DFT results

Formula, Symmetry, System, Method, Result, experimental value
AgBe3AlS5, P31m, -, r2SCAN, ε_∞ (r2SCAN) 5.75, -
KSb₂, C2/m, -, r²SCAN+rVV10, ΔE_f -0.39 eV per atom, -
CaPb₂GeS₄, R3̄m, -, HSE06, calculated bandgap energy 1.23 eV, -
NiPd₂Be₂, I4/mmm, -, PBE, magnetic moment 0.00 μ_B/atom, -
K₂SnGeH₆, R3m, -, G0W0 with spin-orbit coupling, calculated bandgap energy 3.41 eV, -
MgCo₂B₂, Fddd, -, r2SCAN, ΔE_f -0.16 eV per atom, -
TcAs, Pnma, compare: mixture, RPBE, GGA-RPBE energy gap 0.00 eV, -
LaInSn₂, P4/mmm, -, r2SCAN, r2SCAN resistivity of a square wire of width 8 nm at 300 K 35.7 uOhm cm, -
TlLaSe₄, P4/nbm, -, r2SCAN, ΔE_f -1.12 eV per atom, -
Rb₂NaBiCl₆, R3̄, temperature: 300, "PET-OMAD, anharmonic (SCPH), at 300 K (on a structure that the potential relaxed and DFT didn't)", mean atomic volume at 300 K by SCPH with a machine-learned force field (MLFF) 31.49 Å³/atom, -
SbTeCl, Pmn2₁, -, r²SCAN+rVV10, ΔE_f -0.49 eV per atom, -
Li₄OBr₂, P6̄, -, r²SCAN+rVV10, C_Q(⁷Li) 0.701 MHz, -
β-SeO₂, Pmc2₁, -, r²SCAN+rVV10, formation energy with respect to competing phases -194 meV/atom, -
Zn2NBr, Pna21, -, "r²SCAN with independent particles and HSE06's gap, at 589 nm", Δn at 589 nm (for hν < direct E_g) 0.049; refractive index n at 589 nm (below the direct band gap) 2.20, -
CuBO₂, R3̄m, -, vdW-DF-cx, volume 7.6 Å³/atom, -
CaPd₂Sn, Fm3̄m, "wavelength: 633, thickness: 10", "PBEsol, for the best-conducting or the mean polarisation", ħω_p of the lowest plasmon (most conductive polarisation or polarisation average) 12.08 eV, -
TlYTe2, R-3m, -, HSE06, calculated smallest valence-to-conduction band separation at the same k-point 1.91 eV; calculated electronic band gap E_g with SOC included 0.88 eV, -
K₂SbF₅, Cmcm, -, r²SCAN+rVV10, volume 16.2 Å³/atom, volume = 17.45 Å³/atom (diffraction)
KLa₂CuSeS₃, Cmcm, -, r2SCAN, volume 26.7 Å³/atom, -
BaPoO₃, Imma, -, HSE06, calculated bandgap energy 0.35 eV, -
CaMnHgP₂, P2₁/m, -, r²SCAN+rVV10, ΔE_f -0.71 eV per atom, -
LiBeSb, P6₃mc, -, PBEsol, calculated smallest valence-to-conduction band separation at the same k-point 1.22 eV, -
Lu₇Pd₂Te₂, Imm2, -, r2SCAN, volume 25.4 Å³/atom, volume = 25.34 Å³/atom (diffraction)
MgZnGe₂O₆, R3, -, "a calculation of effective masses (r²SCAN on HSE06's structure, without spin-orbit coupling)", hole effective mass in the lightest direction 1.93 m_e; m_h* along the heaviest direction 4.77 m_e; splitting between the top two valence bands at the VBM 0.26 eV; smallest splitting between the lowest and next conduction bands near the conduction band minimum 3.53 eV; closest approach in energy of the top valence band to the next lower band around the VBM 0.04 eV; energy separation between the CBM and the opposite-spin conduction band edge 0.00 eV, -
Cs₂Cu₃Se₃, Cm, -, r²SCAN+rVV10, width of the transparency window above the lowest plasmon 1.25 eV; hyperbolic window width ΔE 1.21 eV; chroma C* 14; L* 41; a* (CIE 1976 L*a*b*) -4; b* -13, -
CrO3, Ama2, -, r2SCAN, high-frequency relative permittivity 3.74; lowest zone-center optical phonon frequency 64 cm-1; highest Γ-point phonon frequency including LO–TO splitting 1105 cm-1; mean polar phonon frequency 273 cm-1, -
Rb₄HfBi₂S, Pm, -, r²SCAN+rVV10, D_calc 4.88 g/cm^3; formation energy with respect to competing phases 135 meV/atom; cohesive energy 2.93 eV per atom, -
Cs₂HgF₄, I4/mmm, -, r2SCAN, volume 22.4 Å³/atom, -
NaLiMg₂Cl₆, R3, -, r2SCAN, ΔE_f -2.10 eV per atom, -
Mn₈Be₃B₆, Cmmm, -, "PBEsol, at 300 K with vibrations", PBEsol volume at 300 K including vibrational effects 8.51 Å³/atom, -
Ta₂SeS₅, P2₁/m, -, r²SCAN with spin-orbit coupling, r²SCAN bandgap E_g with SOC 0.00 eV, -
HgI₄, Cmcm, -, r²SCAN+rVV10, width of the transparency window above the lowest plasmon 0.00 eV; hyperbolic window width ΔE 1.91 eV; chroma C* 32; L* 63; a* (CIE 1976 L*a*b*) 20; b* 25, -